Calculated properties

Ba2BiTaO6 in R-3, -2% biaxial strain in the (0001) plane by PBE → length of lattice vector a 6.031 angstrom, lattice parameter c 15.20 angstrom, mass density 7.914 g/cm^3, average distance from each atom to its closest neighbor 2.181 angstrom, minimum first-shell distance around Ba 2.720 angstrom, d_max from Ba to its first coordination shell 2.720 angstrom
stannite Cu2HgSnSe4 in I-42m, ε_[001] = +3%, uniaxial by r2SCAN → length of lattice vector a 5.799 angstrom, lattice parameter c 11.83 angstrom, mass density 6.363 g/cm^3, average distance from each atom to its closest neighbor 2.478 angstrom, minimum first-shell distance around Hg 2.690 angstrom, d_max from Hg to its first coordination shell 2.690 angstrom [measured: unstrained Cu2HgSnSe4 (tetragonal, I-42m): a = 5.825 Å, density 6.514 g/cm³ (calculated from lattice parameters, X-ray)]
cubic magnesium telluride (MgTe) in Fm-3m by PBE+D3(BJ) → length of lattice vector a 5.873 angstrom, mass density 4.980 g/cm^3, average distance from each atom to its closest neighbor 2.937 angstrom, minimum first-shell distance around Te 2.937 angstrom, d_max from Te to its first coordination shell 2.937 angstrom [measured: MgTe (wurtzite, P63mc): density 3.85 g/cm³]
Zr2GeSiO8 in I-4 by LDA → length of lattice vector a 4.778 angstrom, lattice parameter c 10.40 angstrom, mass density 5.750 g/cm^3, average distance from each atom to its closest neighbor 1.780 angstrom, minimum first-shell distance around Zr 2.100 angstrom, d_max from Zr to its first coordination shell 2.275 angstrom
AgLi2N in P4/mmm by PBEsol → length of lattice vector a 3.908 angstrom, lattice parameter c 4.089 angstrom, mass density 3.611 g/cm^3, average distance from each atom to its closest neighbor 1.976 angstrom
cubic rubidium lead trichloride (RbPbCl3) in Pm-3m, under an applied pressure of 2 GPa by LDA → length of lattice vector a 5.388 angstrom, mass density 4.236 g/cm^3, average distance from each atom to its closest neighbor 2.917 angstrom, Cl-site bond length averaged over the 2 nearest neighbours 2.694 angstrom
CuH in P63mc by PBEsol → length of lattice vector a 2.828 angstrom, lattice parameter c 4.502 angstrom, mass density 6.878 g/cm^3, average distance from each atom to its closest neighbor 1.717 angstrom, minimum first-shell distance around H 1.717 angstrom, d_max from H to its first coordination shell 1.720 angstrom [measured: a = 2.89, c = 4.61 Å (wurtzite, X-ray and neutron diffraction), density 6.38 g/cm³ (wurtzite (B4))]
hexagonal TaMoS2Te2 in P-6m2 by rev-vdW-DF2 → length of lattice vector a 3.318 angstrom, lattice parameter c 13.56 angstrom, mass density 7.659 g/cm^3, average distance from each atom to its closest neighbor 2.628 angstrom, minimum first-shell distance around Te 2.810 angstrom, d_max from Te to its first coordination shell 2.810 angstrom
rhombohedral Co3PdGeSi3 in R3, ε_[0001] = -2.4%, uniaxial by PBE → length of lattice vector a 6.497 angstrom, lattice parameter c 7.894 angstrom, mass density 7.596 g/cm^3, average distance from each atom to its closest neighbor 2.358 angstrom, minimum first-shell distance around Si 2.338 angstrom, d_max from Si to its first coordination shell 2.980 angstrom
IrWO5 in Amm2, -1.6% biaxial strain in the (001) plane by r2SCAN → length of lattice vector a 3.720 angstrom, unit-cell edge length b 3.867 angstrom, lattice parameter c 12.48 angstrom, mass density 8.437 g/cm^3, average distance from each atom to its closest neighbor 1.874 angstrom, minimum first-shell distance around O 1.788 angstrom
monoclinic IrPtSi2 in P21/m, ε_biax = -2.4% in the (001) plane by PBE → length of lattice vector a 5.342 angstrom, unit-cell edge length b 3.494 angstrom, lattice parameter c 6.224 angstrom, mass density 12.68 g/cm^3, average distance from each atom to its closest neighbor 2.414 angstrom, minimum first-shell distance around Si 2.400 angstrom
rhombohedral ZrSnPtSe6 in R3 by rev-vdW-DF2 → length of lattice vector a 6.515 angstrom, lattice parameter c 18.22 angstrom, mass density 6.535 g/cm^3, average distance from each atom to its closest neighbor 2.588 angstrom
orthorhombic ZnSnO2 in Pmm2 by PBE+D3(BJ) → length of lattice vector a 5.519 angstrom, unit-cell edge length b 5.540 angstrom, lattice parameter c 8.607 angstrom, mass density 5.455 g/cm^3, average distance from each atom to its closest neighbor 2.073 angstrom, minimum first-shell distance around Sn 2.232 angstrom
monoclinic Au2VO3 in C2/c by PBE+U → length of lattice vector a 14.47 angstrom, unit-cell edge length b 10.78 angstrom, lattice parameter c 5.069 angstrom, conventional unit cell angle β 106.9 °
BaMn2As2 in I4/mmm by PBEsol → length of lattice vector a 4.010 angstrom, lattice parameter c 13.02 angstrom, mass density 6.298 g/cm^3, average distance from each atom to its closest neighbor 2.636 angstrom [measured: a = 4.169, c = 13.473 Å (tetragonal ThCr2Si2-type, single crystal, 293 K, single-crystal x-ray diffraction)]
cubic K2WAgBr6 in Fm-3m by PBEsol → length of lattice vector a 10.57 angstrom, mass density 4.774 g/cm^3, average distance from each atom to its closest neighbor 2.802 angstrom, minimum first-shell distance around K 3.739 angstrom, d_max from K to its first coordination shell 3.739 angstrom
tetragonal InGeSbTe4 in I-4m2, under an applied pressure of 8 GPa by PBEsol → length of lattice vector a 5.751 angstrom, lattice parameter c 11.19 angstrom, mass density 7.359 g/cm^3, average distance from each atom to its closest neighbor 2.818 angstrom, minimum first-shell distance around Sb 2.876 angstrom, d_max from Sb to its first coordination shell 3.008 angstrom [measured: InGeSbTe4 (trigonal) at ambient pressure: density 6.4722 g/cm³ (X-ray density from lattice parameters)]
tetragonal ordered PbTe0.5S0.5 in P4/mmm by PBE → length of lattice vector a 4.472 angstrom, lattice parameter c 6.329 angstrom, mass density 7.532 g/cm^3, average distance from each atom to its closest neighbor 3.162 angstrom
Li6SbAsO8 in P2 by PBEsol → length of lattice vector a 5.006 angstrom, unit-cell edge length b 5.949 angstrom, lattice parameter c 5.082 angstrom, mass density 4.255 g/cm^3, average distance from each atom to its closest neighbor 1.938 angstrom, conventional unit cell angle β 109.2 °
tetragonal BaSnZr2O6 in P4/mmm by PBEsol → length of lattice vector a 4.162 angstrom, lattice parameter c 8.318 angstrom, mass density 6.159 g/cm^3, average distance from each atom to its closest neighbor 2.246 angstrom, minimum first-shell distance around Ba 2.943 angstrom, d_max from Ba to its first coordination shell 2.956 angstrom
orthorhombic ordered PtGe0.5Si0.5 in Pmc21, ε_biax = -1% in the (001) plane by PBE → length of lattice vector a 3.659 angstrom, unit-cell edge length b 6.029 angstrom, lattice parameter c 5.807 angstrom, mass density 12.72 g/cm^3, average distance from each atom to its closest neighbor 2.456 angstrom, minimum first-shell distance around Pt 2.420 angstrom
LaMnC2 in P41 by PBE → length of lattice vector a 3.928 angstrom, lattice parameter c 14.84 angstrom
rhombohedral HfAuTeSe in R3m, under an applied pressure of 8 GPa by PBEsol → length of lattice vector a 3.525 angstrom, lattice parameter c 22.71 angstrom, mass density 11.87 g/cm^3, average distance from each atom to its closest neighbor 2.728 angstrom, Au-site bond length averaged over the 6 nearest neighbours 2.821 angstrom
orthorhombic Lu2RhCoC2 in Pmmm, ε_biax = +0.75% in the (100) plane by PBEsol → length of lattice vector a 3.545 angstrom, unit-cell edge length b 3.800 angstrom, lattice parameter c 6.484 angstrom, mass density 10.19 g/cm^3, average distance from each atom to its closest neighbor 2.033 angstrom, minimum first-shell distance around Lu 2.425 angstrom